1. AlB2-type YB2, -0.75% uniaxial strain parallel to [1-100]: PBEsol min. optical phonon freq. at Γ (imag. as negative) 357.1 cm-1
2. KCl: r2SCAN+D4 (remark: without LO-TO splitting) top zone-centre optical mode 149 cm-1; vs lab value: highest zone-centre phonon = 145.4 cm⁻¹
3. Cu5YBa2S6 (C2/m): MACE-MPA-0 (machine-learned potential) (remark: without LO-TO splitting) top zone-centre optical mode 363 cm-1
4. Al4P3As (Amm2), +2% biaxial strain in the (001) plane, other dimensions held: GW (G0W0 from PBE) (remark: doubtful: the step to a band edge, which was taken from another method's bands, may not hold here) calculated band gap 2.1 eV
5. Ti3PbBa2O9 (P4/mmm): LDA (remark: doubtful) orientationally averaged effective hole mass (harmonic average) 1.545 m_e
6. BiMgKH6 (P3m1): HSE06@PBE calculated band gap 3.4 eV
7. Al2SbP (P-6m2): LDA average volume per atom 24 A^3/atom
8. RuWO4 (P-42_1m): PET-MAD-S 1.6 (machine-learned potential) (remark: without LO-TO splitting) top zone-centre optical mode 794 cm-1
9. YKS2 (R-3m): PBE single-crystal elastic constant C33 72.51 GPa, single-crystal elastic constant C44 24.98 GPa
10. ZrHf3C3P (Pmmm): rSCAN (remark: doubtful: it includes the strain energy of another functional's geometry) ΔH_f -1.1 eV per atom
11. TaY2NO8 (Cm): PBE (remark: doubtful) orientationally averaged effective hole mass (harmonic average) 4.249 m_e
12. Ta2SrPbO6 (P4/mmm): vdW-DF-cx calculated band gap 0.0 eV
13. Ga3AlO6 (R3): PBE calculated band gap 3.4 eV; vs lab value: Al0.5Ga1.5O3 (alloy, monoclinic beta, C2/m): band gap = 5.15 eV (film, XPS energy loss onset)
14. Ni3Pt3Fe2 (Cmmm): MACE-MPA-0 (machine-learned potential) ΔH_f -0.2 eV per atom
15. cubic LiI: r2SCAN+rVV10 calculated band gap 4.9 eV; vs lab value: band gap = 6.1 eV (rock salt, mostly low-temperature values)
16. w-BN (P6_3mc), ε = +3% along [11-20], all other strain components zero: PBEsol static relative permittivity 7; vs lab value: unstrained BN (phase not stated): static permittivity = 7.1
17. Ni3TeO6 (R3), -3% (0001) biaxial strain: r2SCAN total magnetic moment per atom 0.2 μB/atom
18. Ga3In2N5 (R3m), -1.2% (0001) biaxial strain: PBEsol average volume per atom 13 A^3/atom
19. chalcopyrite ZnGeAs2, ε = +1.5% along [001], all other strain components zero: PET-OMat-S (machine-learned potential) (remark: without LO-TO splitting) top zone-centre optical mode 253 cm-1; vs lab value: unstrained ZnGeAs2 (I-42d): highest zone-centre phonon = 276 cm⁻¹ (room-temperature micro-Raman)
20. KSbO3 (Pnma): HSE06 calculated band gap 0.8 eV
21. MoTaN2 (P-6m2): PET-OMAD-S (machine-learned potential) bulk modulus K 331 GPa
22. TiSiO4 (P2), -1% (001) biaxial strain: PBEsol unit-cell parameter a 5.757 Å, b-axis length 5.275 Å, lattice parameter c 9.257 Å, mass per unit volume 2.480 g cm⁻³, mean nearest-neighbour distance 1.676 Å, minimum distance from O to its nearest neighbors 1.626 Å
23. AlGaIn4Sb6 (Cm): PET-MAD-S 1.6 (machine-learned potential) bulk modulus K 45 GPa
24. PdRb2Te2 (Immm), -1.5% (001) biaxial strain: revTPSS calculated minimum direct band gap 1.477 eV